DFT results

Compound, Space group, Case, Functional, Remark, Result, experiment
AuPS2, Pm, "sheet, 1L", HSE06+BSE, -, Eb (lowest direct exciton) 1.101 eV, -
GeS (germanium monosulfide), P6_3mc, "sheet, 2-layer slab", HSE06+BSE, -, Eb (lowest direct exciton) 0.519 eV; spectral position of the lowest-energy bright exciton 1.971 eV, -
Y2VAsO8, I-4m2, -, HSE06+BSE, -, Eb (lowest direct exciton) 1.716 eV; spectral position of the lowest-energy bright exciton 3.886 eV; real part of the complex refractive index at 589 nm with excitonic effects 1.992, -
KLi7O4, P-43m, -, HSE06+BSE, -, Eb (lowest direct exciton) 1.117 eV; spectral position of the lowest-energy bright exciton 4.701 eV; real part of the complex refractive index at 589 nm with excitonic effects 1.822, -
ScF3 (scandium fluoride), Pm-3m, -, G0W0+BSE, -, Eb (lowest direct exciton) 2.434 eV; spectral position of the lowest-energy bright exciton 9.823 eV; real part of the complex refractive index at 589 nm with excitonic effects 1.415, "refractive index = 1.4 (single crystal, refractometry at 589 nm)"
Ca2FH3, Pmc2_1, -, HSE06+BSE, -, Eb (lowest direct exciton) 0.821 eV; spectral position of the lowest-energy bright exciton 4.371 eV; real part of the complex refractive index at 589 nm with excitonic effects 2.155, -
AuHS, Aem2, "sheet, 1 layer", HSE06+BSE, -, Eb (lowest direct exciton) 0.897 eV; spectral position of the lowest-energy bright exciton 2.083 eV, -
Hf2S6Sn, P-31m, "sheet, 1L", HSE06+BSE, -, Eb (lowest direct exciton) 0.803 eV; spectral position of the lowest-energy bright exciton 1.719 eV, -
B3Ba4LiN6, Im-3m, -, HSE06+BSE, -, Eb (lowest direct exciton) 0.537 eV; real part of the complex refractive index at 589 nm with excitonic effects 2.161, -
MoO6W, P1, -, HSE06+BSE, -, Eb (lowest direct exciton) 0.466 eV, -
Pd2Se3, Cmcm, "sheet, 1L", G0W0+BSE, -, Eb (lowest direct exciton) 0.539 eV, -
Mg4N2HF, Imma, -, HSE06+BSE, -, Eb (lowest direct exciton) 0.460 eV, -
NaNbO7ScV, P1, -, HSE06+BSE, -, Eb (lowest direct exciton) 1.692 eV; spectral position of the lowest-energy bright exciton 3.689 eV; real part of the complex refractive index at 589 nm with excitonic effects 2.123, -
ScTaO4 (scandium tantalate), P2/m, "sheet, 1L", HSE06+BSE, -, Eb (lowest direct exciton) 1.794 eV; spectral position of the lowest-energy bright exciton 3.745 eV, -
Ga3InSe4, P2/m, "sheet, 1L", HSE06+BSE, -, Eb (lowest direct exciton) 0.532 eV; spectral position of the lowest-energy bright exciton 2.409 eV, -
BaMg2O8P2, P-3, -, HSE06+BSE, -, Eb (lowest direct exciton) 1.179 eV; real part of the complex refractive index at 589 nm with excitonic effects 1.627, -
Al2NbO8Ta, P2, -, HSE06+BSE, -, Eb (lowest direct exciton) 1.050 eV; spectral position of the lowest-energy bright exciton 4.333 eV; strong-absorption onset (α = 10 μm⁻¹) 4.219 eV; reflectance (589 nm) 13.85 %; index of refraction at 589 nm 2.185, -
BaMgS2, -, "(001) film, approximately 9 Å thick, indexed in the ordered unit cell, with Ca on the outermost Ba sites", HSE06+BSE, -, Eb (lowest direct exciton) 0.819 eV; spectral position of the lowest-energy bright exciton 2.387 eV, -
CaZrGe2O7, C2, -, HSE06+BSE, -, Eb (lowest direct exciton) 0.630 eV; spectral position of the lowest-energy bright exciton 5.345 eV; real part of the complex refractive index at 589 nm with excitonic effects 1.940, -
ScPO4 (scandium phosphate), Cmcm, -, HSE06+BSE, -, Eb (lowest direct exciton) 0.975 eV; spectral position of the lowest-energy bright exciton 4.793 eV; real part of the complex refractive index at 589 nm with excitonic effects 1.876, -
Ta2O5 (tantalum pentoxide), C2/m, -, HSE06+BSE, -, Eb (lowest direct exciton) 0.773 eV; spectral position of the lowest-energy bright exciton 4.105 eV; real part of the complex refractive index at 589 nm with excitonic effects 2.070, "Ta2O5 (phase not stated): refractive index = 2.24 (single crystal, at 514.5 nm)"
PtS2 (platinum disulfide), Pbca, "sheet, 1L", HSE06+BSE, -, Eb (lowest direct exciton) 0.894 eV; spectral position of the lowest-energy bright exciton 2.152 eV, -
TiCl2 (titanium dichloride), Fmm2, "sheet, 1L", HSE06+BSE, -, Eb (lowest direct exciton) 0.773 eV; spectral position of the lowest-energy bright exciton 1.050 eV, -
AlO3Si, P-31m, -, HSE06+BSE, -, Eb (lowest direct exciton) 1.284 eV; spectral position of the lowest-energy bright exciton 5.782 eV; real part of the complex refractive index at 589 nm with excitonic effects 1.849, -
Cs4SeSO6, P3m1, -, HSE06+BSE, -, Eb (lowest direct exciton) 1.292 eV; spectral position of the lowest-energy bright exciton 3.916 eV; real part of the complex refractive index at 589 nm with excitonic effects 1.775, -
SbSeCl, P21/m, "sheet, 1 layer", G0W0+BSE, -, Eb (lowest direct exciton) 0.772 eV; spectral position of the lowest-energy bright exciton 2.270 eV, -
PbO, P63mc, "sheet, 1 layer", HSE06+BSE, -, Eb (lowest direct exciton) 1.149 eV; spectral position of the lowest-energy bright exciton 2.675 eV, -
F2O4SSeTl2, Pm, -, HSE06+BSE, -, Eb (lowest direct exciton) 1.435 eV; spectral position of the lowest-energy bright exciton 3.037 eV; real part of the complex refractive index at 589 nm with excitonic effects 1.951, -
CaMgO4, P2_1/c, -, HSE06+BSE, -, Eb (lowest direct exciton) 2.907 eV; spectral position of the lowest-energy bright exciton 5.179 eV; real part of the complex refractive index at 589 nm with excitonic effects 1.800, -
Zn2SiO4, I-42m, "(101) surface, 4.0 Å film", HSE06+BSE, -, Eb (lowest direct exciton) 2.250 eV; spectral position of the lowest-energy bright exciton 2.671 eV, -
AuC2Cs(110) slab, P4/mmm, 6.7 Å thin film, HSE06+BSE, -, Eb (lowest direct exciton) 1.411 eV; spectral position of the lowest-energy bright exciton 1.705 eV, -
BrCl2Lu, C2/m, -, HSE06+BSE, doubtful, Eb (lowest direct exciton) 1.333 eV; spectral position of the lowest-energy bright exciton 4.684 eV; real part of the complex refractive index at 589 nm with excitonic effects 1.974, -